Calculated properties

ordered In0.25Al0.75As (Pmm2) | r²SCAN | lattice constant a 4.084 Å | lattice constant b 8.181 Å | lattice constant c 5.778 Å | density 4.262 g/cm³ | mean distance to the nearest neighbour 2.476 Å
Ir1 La1 Sb1 (P63/mmc) | PET-OMat-S (machine-learned potential) | elastic constant C11 150.4 GPa | elastic constant C12 157.8 GPa | elastic constant C13 61.12 GPa | elastic constant C33 77.12 GPa | elastic constant C44 25.21 GPa
ordered ZnGe0.5Si0.5Sb2 (I-4) | mBEEF (remark: doubtful) | mean electron effective mass 0.14 m_e
CuBS2 (I-42d) | PBEsol | lattice constant a 4.946 Å | lattice constant c 9.012 Å | density 4.172 g/cm³ | mean distance to the nearest neighbour 2.014 Å | shortest distance from B to its first shell of neighbours 1.938 Å | longest distance from B to its first shell of neighbours 1.938 Å; vs experiment: a = 5.044, c = 8.947 Å (powder X-ray diffraction)
Pt2 W1 (Immm), 12 GPa | PET-OMAD-S (machine-learned potential) | volume 14 Å³/atom
ScAuSn (P63mc) | PET-MAD-S 1.6 (machine-learned potential) | volume 21 Å³/atom; vs experiment: ScAuSn (F-43m): volume 22.04 Å³/atom (diffraction)
ordered Sn0.5Ge0.5Se0.75Te0.25 (Pm) | r²SCAN | mean electron effective mass 0.41 m_e
ordered Sc2Se1.5S0.5Te (C2), fixed Y4Se3STe2 cell | HSE06 | calculated smallest direct gap 2.372 eV